DFT results

- Mn3CrO8 (C2/m, no. 12), -1.6% uniaxial strain along [001]: DFT (PBE) lattice constant a 8.975 Å, lattice constant b 5.775 Å, lattice constant c 4.361 Å, density 5.066 g/cm³, mean distance to the nearest neighbour 1.892 Å, shortest distance from Cr to its first shell of neighbours 1.900 Å
- Li3Bi (P63/mmc): DFT (PBEsol) lattice constant a 4.743 Å, lattice constant c 8.427 Å, density 4.649 g/cm³, mean distance to the nearest neighbour 2.737 Å; vs measured: Li3Bi (Fm-3m): density = 5.03 g/cm³ (X-ray density)
- zirconium titanate (P2_1, no. 4): DFT-LDA lattice constant a 4.907 Å, lattice constant b 5.030 Å, lattice constant c 5.064 Å, density 5.465 g/cm³, mean distance to the nearest neighbour 1.977 Å, β of the conventional cell 99.12 °; vs measured: ZrTiO4 (orthorhombic, Pbcn): density = 5.15 g/cm³ (theoretical density from unit cell)
- Hf4SSe6Te (P3m1), -3% uniaxial strain along [1-100]: PBE+D3(BJ) lattice constant a 3.633 Å, lattice constant c 24.62 Å, density 7.809 g/cm³, mean distance to the nearest neighbour 2.639 Å, shortest distance from Se to its first shell of neighbours 2.625 Å, longest distance from Se to its first shell of neighbours 2.684 Å
- Ti3Ta3Al2C4 (P3m1): DFT (r2SCAN) lattice constant a 3.105 Å, lattice constant c 18.71 Å, density 8.381 g/cm³, mean distance to the nearest neighbour 2.256 Å
- Co3TaTi2 (Cm, no. 8), -1.6% uniaxial strain along [001]: DFT (r2SCAN) lattice constant a 11.32 Å, lattice constant b 3.715 Å, lattice constant c 7.610 Å, density 9.414 g/cm³, mean distance to the nearest neighbour 2.450 Å, shortest distance from Co to its first shell of neighbours 2.371 Å
- Mn4CaSrO8 (Immm, no. 71): PBE+U lattice constant a 3.826 Å, lattice constant b 8.537 Å, lattice constant c 11.63 Å
- Co2InVO6 (Cmcm): PBE+U lattice constant a 8.115 Å, lattice constant b 12.41 Å, lattice constant c 5.600 Å
- Mn9LaSi2 (I4_1/amd, no. 141): DFT (PBE) lattice constant a 9.935 Å, lattice constant c 6.348 Å
- K2NaAsCl6 (Fm-3m), at 4 GPa: DFT (r2SCAN) lattice constant a 9.892 Å, density 2.668 g/cm³, mean distance to the nearest neighbour 2.648 Å, shortest distance from As to its first shell of neighbours 2.423 Å, longest distance from As to its first shell of neighbours 2.423 Å, change in volume -11.26 %
- MnCoCaO4 (Pnma, no. 62): PBE+U lattice constant a 9.150 Å, lattice constant b 3.135 Å, lattice constant c 10.53 Å
- Sn2ZnO3 (Cmm2): DFT (r2SCAN) lattice constant a 5.407 Å, lattice constant b 16.23 Å, lattice constant c 4.829 Å, density 5.499 g/cm³, mean distance to the nearest neighbour 2.071 Å
- β-moly disilicide (P6_222, no. 180): DFT (r2SCAN) lattice constant a 4.587 Å, lattice constant c 6.579 Å, density 6.322 g/cm³, mean distance to the nearest neighbour 2.556 Å, shortest distance from Mo to another atom 2.568 Å; vs measured: a = 4.642 Å (CrSi2 type (C40), high-temperature), density = 6.32 g/cm³ (β, CrSi2 type)
- Ni3Pb2S2 (R-3m), +1.5% biaxial strain in the (0001) plane: DFT (r2SCAN) lattice constant a 5.711 Å, lattice constant c 13.46 Å, density 8.581 g/cm³, mean distance to the nearest neighbour 2.353 Å, shortest distance from S to its first shell of neighbours 2.166 Å, longest distance from S to its first shell of neighbours 2.166 Å; vs measured: unstrained Ni3Pb2S2 (β, shandite, R-3m): density = 8.867 g/cm³ (X-ray); unstrained Ni3Pb2S2 (shandite, R-3m): a = 5.591, c = 13.579 Å
- Na4B2O5 (C2/c, no. 15), -1% biaxial strain in the (100) plane: DFT (PBE) lattice constant a 10.76 Å, lattice constant b 7.988 Å, lattice constant c 6.346 Å, density 2.506 g/cm³, mean distance to the nearest neighbour 1.733 Å, shortest distance from O to its first shell of neighbours 1.370 Å; vs measured: Na4B2O5 (C2/c): a = 10.618, b = 8.015, c = 6.287 Å (on the paper's own axes)
- gallium monophosphide (P6_3/mmc, no. 194), at 3 GPa: rev-vdW-DF2 lattice constant a 3.881 Å, density 3.858 g/cm³, mean distance to the nearest neighbour 2.241 Å, mean distance from the Ga site to its 3 nearest neighbours 2.241 Å; vs measured: GaP (cubic -43m, F-43m) at ambient pressure: density = 4130 kg/m³
- FeGaO3 (R32, no. 155), +2.4% biaxial strain in the (11-20) plane: DFT (PBE) (remark: not the ground state) lattice constant a 5.176 Å, lattice constant c 14.08 Å, density 5.419 g/cm³, mean distance to the nearest neighbour 1.968 Å, shortest distance from Ga to its first shell of neighbours 1.947 Å, longest distance from Ga to its first shell of neighbours 2.174 Å; vs measured: unstrained FeGaO3 (phase not stated): density = 5.53 g/cm³ (Ga(2-x)Fe(x)O3 with x about 1, orthorhombic)
- TaTiPb2O6 (Pmm2, no. 25), at 1.5 GPa: DFT (PBE) lattice constant a 4.023 Å, lattice constant b 8.067 Å, lattice constant c 4.022 Å, density 9.404 g/cm³, mean distance to the nearest neighbour 2.146 Å, mean distance from the Ti site to its 5 nearest neighbours 2.014 Å
- Ga3InSb4 (R3m, no. 160): DFT-LDA lattice constant a 4.350 Å, lattice constant c 42.66 Å, density 5.780 g/cm³, mean distance to the nearest neighbour 2.637 Å
- AlIn2PSb2 (Cm, no. 8): DFT (PBE) lattice constant a 14.61 Å, lattice constant b 4.404 Å, lattice constant c 12.49 Å, density 4.831 g/cm³, mean distance to the nearest neighbour 2.646 Å, β of the conventional cell 114.7 °
- vanadium(IV) oxide(B) (C2/m, no. 12): DFT (PBE) lattice constant a 12.00 Å, lattice constant b 3.712 Å, lattice constant c 6.437 Å, density 4.018 g/cm³, mean distance to the nearest neighbour 1.811 Å, β of the conventional cell 107.0 °; vs measured: a = 12.093, b = 3.702, c = 6.433 Å (on the paper's own axes), density = 4.05 g/cm³ (VO2(B))
- Mn3NiRbO8 (C2/m, no. 12): PBE+U lattice constant a 10.15 Å, lattice constant b 5.773 Å, lattice constant c 7.694 Å, β of the conventional cell 115.5 °
- MoNb7N8 (Pmm2, no. 25), +1.6% biaxial strain in the (010) plane: DFT (r2SCAN) lattice constant a 3.006 Å, lattice constant b 11.08 Å, lattice constant c 5.201 Å, density 8.228 g/cm³, mean distance to the nearest neighbour 2.210 Å, shortest distance from N to its first shell of neighbours 2.194 Å
- Hf2CN (C2/m, no. 12), R-3m order: DFT (PBE) lattice constant a 10.77 Å, lattice constant b 3.248 Å, lattice constant c 9.199 Å, density 13.11 g/cm³, mean distance to the nearest neighbour 2.290 Å